DFT results

| Compound | Space group | Method | Predicted Stokes shift ΔS for Eu²⁺ [eV] | Estimated Eu²⁺ emission bandwidth at 300 K [meV] |
|---|---|---|---|---|
| SrIF | P4/nmm | an estimate of Eu²⁺'s light (r²SCAN+U ΔSCF and a learned potential's force constants) | 0.16 | 154 |